Simulation summary

compound  space group  system  measured  functional  remark  result
CuHg2AlS4  I-42m  -  -  r2SCAN meta-GGA  -  density 5.88 g/cm³; energy above competing phases 32 meV/atom; cohesive energy 3.10 eV/atom
SmHO  P4/nmm  light: 405, lifetime: 1, gap: HSE06, bands: semilocal  -  HSE06, without spin-orbit coupling  4f levels left out  calculated band gap in the cell 3.01 eV
Fe5Sb4  Imm2  -  -  r2SCAN meta-GGA  -  formation energy 0.11 eV per atom
GaNb4Te4Se4  R3m  -  -  r2SCAN+rVV10  -  formation energy -0.79 eV per atom
SrCaYRuO6  P2_1  -  -  r2SCAN meta-GGA  -  density 5.20 g/cm³; energy above competing phases 17 meV/atom; cohesive energy 5.86 eV/atom
Hf4Os5Al  P4/mmm  -  -  r2SCAN meta-GGA  -  shear modulus 125 GPa; Young's modulus 319 GPa
Li4MnFe3(BO3)4  P1  -  -  HSE06 hybrid DFT  -  calculated band gap 3.34 eV
CaAl12Si4O27  P-3  -  -  r2SCAN+rVV10  -  formation energy -3.29 eV per atom
barium tetraborate (BaB4O7)  Pnma  -  -  r2SCAN meta-GGA  -  formation energy -2.81 eV per atom
AlVO3  R-3  -  -  HSE06 hybrid DFT  -  bulk modulus in HSE06 243.4 GPa; shear modulus in HSE06 117 GPa; Young's modulus in HSE06 303 GPa
Sr3Ni4Zn4  I-43m  -  -  r2SCAN meta-GGA  -  density 5.92 g/cm³; energy above competing phases 5 meV/atom; cohesive energy 2.92 eV/atom; states at Fermi level 0.79 per eV per atom
hexagonal Mn3Sn  -  -  -  r2SCAN meta-GGA  -  magnetic moment 0.00 μB per atom
Rb2CrF5(001) surface  Pnma  -  -  r2SCAN+rVV10  -  surface energy 0.30 J/m²
MgO  Fm-3m  -  band gap 7.8 eV (rock-salt, approximate)  r2SCAN meta-GGA  -  calculated band gap 5.73 eV
Cd5TeS4  I-4  -  CdS0.8Te0.2 (alloy, wurtzite, P63mc): optical gap 2.0 eV (film, direct allowed transition, optical transmission)  G₀W₀@HSE06  -  least direct gap by G0W0 from HSE06 2.34 eV; excess of the least direct gap over the band gap by G0W0 from HSE06 0.00 eV
SmMnO3  Pnma  -  -  r2SCAN meta-GGA  4f moments left out  magnetic moment 0.00 μB per atom
NaMgVO4  Cmcm  -  -  r2SCAN meta-GGA  -  volume 11.9 Å³ per atom
scheelite-type yttrium orthovanadate  -  -  -  the RPA on formation and cohesion (on r2SCAN's orbitals)  -  formation energy by the RPA -3.15 eV per atom
Ba2CuTeO6  I4/mmm  -  -  r2SCANh  -  formation energy -2.02 eV per atom
LaPt2GaSi(103) surface  P4/nmm  -  -  r2SCAN meta-GGA  -  surface energy 1.29 J/m²
Mn2RhPb  I-4m2  -  -  r2SCAN meta-GGA  -  formation energy -0.11 eV per atom
Fe7Co(411) surface  Im-3m  -  -  r2SCAN meta-GGA  -  surface energy 2.67 J/m²
YAlCO(10-10) surface  P6_3mc  -  -  r2SCAN meta-GGA  -  surface energy 1.33 J/m²
Cu2CdSiSeS3(001) surface  Cm  -  -  r2SCAN meta-GGA  -  surface energy 0.36 J/m²
indium(III) telluride (In2Te3)  Imm2  -  -  r2SCAN+rVV10  -  magnetic moment 0.00 μB per atom
Ag3F8  P21/c  -  -  r2SCAN meta-GGA  the magnetic order is undecided  largest atomic moment 0.54 μB; magnetisation 0.08 T
chalcopyrite AgGaSe2  I-42d  -  -  AFQMC on cohesion (against r2SCAN)  -  correction by AFQMC to the cohesive energy 0.08 eV per atom
Hf3O3N2  Cmcm  -  -  GW (G₀W₀@r2SCAN)  -  calculated band gap 4.99 eV
K6MnS4  P6_3mc  -  volume 29.33 Å³/atom (diffraction)  r2SCAN meta-GGA  -  volume 29.4 Å³ per atom
BaSiN2  Cmce  (010) surface  -  r2SCAN meta-GGA  -  surface energy 0.52 J/m²
PuNi3-type ThFe3  -  -  -  r2SCAN meta-GGA  -  formation energy 0.05 eV per atom
MAX-phase niobium germanium carbide  -  -  density 7.7 g/cm³ (theoretical density from lattice parameters)  r2SCAN meta-GGA  -  density 7.82 g/cm³; energy above competing phases -5 meV/atom; cohesive energy 6.69 eV/atom; states at Fermi level 0.33 per eV per atom